Calculated properties

1. ordered Ga0.75Al0.25N (space group P3m1, #156): HSE06@PBE computed minimum direct band gap 3.630 eV [observed: Ga0.75Al0.25N (alloy, P63mc): band gap 3.95 eV (film, 106 nm, 300 K, spectroscopic ellipsometry)]
2. MnFeNi6 (space group P4/mmm, #123): DFT (PBE) magnetization M 1.25 Bohr magnetons per atom
3. rocksalt LiCl (space group Fm-3m, #225), biaxial ε_∥ = +1.5%, (110) plane: DFT (r2SCAN) strain energy 1.770 meV atom⁻¹, average in-plane stress (σ_xx + σ_yy)/2 (tensile > 0) 1.103 GPa
4. ScRh3Co3P4 (space group Pm), -3.6% uniaxial strain along [010]: PET-OMat-S (machine-learned potential) strain energy 9.521 meV atom⁻¹, uniaxial normal stress (compression negative) -6.596 GPa
5. NbWTe4 (space group P-6m2, #187), uniaxially strained by -2% along [1-100]: rev-vdW-DF2 density of states within about 0.2 eV of the Fermi energy 0.617 states/eV per atom, strain energy 3.410 meV atom⁻¹, uniaxial normal stress (compression negative) -1.896 GPa
6. rocksalt YN, uniaxially strained by +1.6% along [110]: PET-OMat-S+D3(BJ) (machine-learned potential) wavenumber of the lowest-lying optical phonon at the Brillouin zone centre (negative if imaginary) 159.1 1/cm
7. HfZrO3Te (space group Pmm2, #25): DFT (PBEsol) (remark: without LO-TO splitting) maximum zone-center phonon frequency (no LO-TO splitting) 614 1/cm
8. PbCdS2 (space group P4/mmm): rVV10 elastic stiffness constant C33 123.7 GPa, elastic stiffness constant C44 20.88 GPa